Calculated properties

When Al4Se3SH4 in P1 is calculated with optB88-vdW, the hole effective mass (harmonic mean over directions) is 2.351 m_e.
When L10 NiFe (+3% strain along [100], no Poisson relaxation) is calculated with optPBE-vdW, the net magnetic moment μ is 1.64 μB per atom. When unstrained Fe0.5Ni0.5 (alloy, Fm-3m) is measured, the saturation moment per atom is 1.65 μB (magnetisation).
We ran MACE-MPA-0 (machine-learned potential) on Ir2NiCuAl4 in Cmmm (remark: without LO-TO splitting) and found that its ω_max(Γ) is 380 cm-1.
When SrRh2GeP in I4mm is calculated with PET-OMAD-S (machine-learned potential), the lowest zone-centre optic mode frequency (negative when imaginary) is 123.4 cm-1.
We ran LDA on GaAlP2 in Pmm2 (remark: doubtful: it includes the strain energy of another functional's geometry) and found that its formation energy per atom is -0.50 eV/atom.
We ran PET-MAD-S 1.6+D3(BJ) (machine-learned potential) on K2ThSnSe4 in P2/m and found that its formation energy per atom is -1.53 eV/atom.
We ran rVV10 on C15 NbCr2 in Fd-3m (remark: without LO-TO splitting) and found that its ω_max(Γ) is 405 cm-1.
When CdSiF6 in R-3 (under biaxial strain of +1% in the (10-10) plane) is calculated with HSE, the calculated VBM–CBM gap is 7.43 eV.
We ran r²SCAN on NiPdZn2As2 in P-4m2 (+0.75% uniaxial deformation along [100]) (remark: without LO-TO splitting) and found that its ω_max(Γ) is 233 cm-1.
We ran r²SCAN on HfRuIr6 in P4/mmm and found that its formation energy per atom is -0.38 eV/atom.
When Zr3Rh2PdAl3 in P-62m is calculated with HSE, the D(E) averaged from about 0.2 eV below to about 0.2 eV above E_F is 0.394 states/eV per atom.
When TaTiNb4Si4 in P4/m (under biaxial strain of +1% in the (001) plane, other dimensions fixed) is calculated with HSE03, the D(E) averaged from about 0.2 eV below to about 0.2 eV above E_F is 0.445 states/eV per atom, the total energy per atom referenced to zero strain is 4.904 meV/atom and the half-trace of the in-plane stress tensor (compression negative) is 4.852 GPa.
When La3CuN3 in P4/mmm is calculated with GGA-PBEsol, the elastic tensor component C33 is 289.1 GPa, the elastic tensor component C44 is 46.37 GPa, the Poisson's ratio ν_H in the Hill approximation is 0.281, the isotropic aggregate V_P is 5.392 km s⁻¹, the transverse acoustic velocity v_T in polycrystalline form is 2.974 km s⁻¹ and the elastic Debye temperature θ_D is 382.0 K.
We ran MS2 on TiHfSb in I4/mmm (remark: doubtful: it includes the strain energy of another functional's geometry) and found that its formation energy per atom is -0.44 eV/atom.
We ran vdW-DF-cx on ScSbTe in P4/nmm (same cell size and shape as ScSbSe) and found that its D(E) averaged from about 0.2 eV below to about 0.2 eV above E_F is 0.367 states/eV per atom.
We ran WC on L21 InLaAg2 (remark: without LO-TO splitting) and found that its ω_max(Γ) is 138 cm-1.
When KIn4 in I4/mmm is calculated with r²SCAN (remark: without LO-TO splitting), the ω_max(Γ) is 163 cm-1.
When Mo3Pt in P2/m is calculated with r²SCAN, the a-axis length is 2.680 Å, the unit-cell parameter b is 4.196 Å, the lattice constant c is 5.579 Å, the crystal density is 12.92 g/cm³, the ⟨d_NN⟩ is 2.666 Å and the average distance from Mo to its 12 nearest neighbors is 2.822 Å.
When ScPtPd2 in P4/mmm is calculated with HSEsol+SOC, the lowest zone-centre optic mode frequency (negative when imaginary) is 132.3 cm-1.
We ran GGA-PBEsol on Ti2Ru3Al in P4/mmm (under biaxial strain of +1.2% in the (001) plane) (remark: doubtful) and found that its D(E) averaged from about 0.2 eV below to about 0.2 eV above E_F is 0.455 states/eV per atom.
When In5AlP4As2 in P3m1 is calculated with r²SCAN, the calculated VBM–CBM gap is 0.75 eV.
We ran GGA-PBEsol on Cu2CoSiSe4 in I-42m and found that its D(E) averaged from about 0.4 eV below to about 0.4 eV above E_F is 0.434 states/eV per atom and its maximum spin magnetic moment on a single atom is 1.903 μB.
We ran HISS on CuAgHgI4 in I-4 and found that its calculated VBM–CBM gap is 2.57 eV.
When ScZr2MgN in P4/mmm (under biaxial strain of +0.8% in the (001) plane) is calculated with HISS, the calculated VBM–CBM gap is 0.00 eV.
When Cu3Au-type TaIr3 (P = 6 GPa) is calculated with PET-MAD-S 1.6 (machine-learned potential), the lowest zone-centre optic mode frequency (negative when imaginary) is 142.7 cm-1.
We ran GGA-PBEsol on ordered Cs0.5Rb0.5LaO2 in P-6m2 and found that its static k value is 19.4.
We ran GGA-PBEsol on In2GeTe in I-42d (under biaxial strain of +0.8% in the (001) plane) and found that its mean atomic volume is 32.5 Å^3/atom.
When VNi5 in C2/m is calculated with PET-OMat-S (machine-learned potential), the mean atomic volume is 11.0 Å^3/atom.
We ran GGA-PBEsol on CsRb2ScP2O8 in P-3m1 and found that its G_VRH is 34.25 GPa, its Hill-averaged Young's modulus is 87.73 GPa, its elastic tensor component C11 is 155.0 GPa, its elastic tensor component C12 is 46.21 GPa and its elastic tensor component C13 is 43.12 GPa.
When NbNi5 in F-43m (at 4 GPa) is calculated with r²SCAN (remark: without LO-TO splitting), the ω_max(Γ) is 467 cm-1.
We ran GGA-PBEsol on ordered ZnS0.4Se0.6 in R-3m (remark: without LO-TO splitting) and found that its ω_max(Γ) is 268 cm-1.
When Ge2Si in P-62m is calculated with r²SCAN, the mean atomic volume is 17.9 Å^3/atom.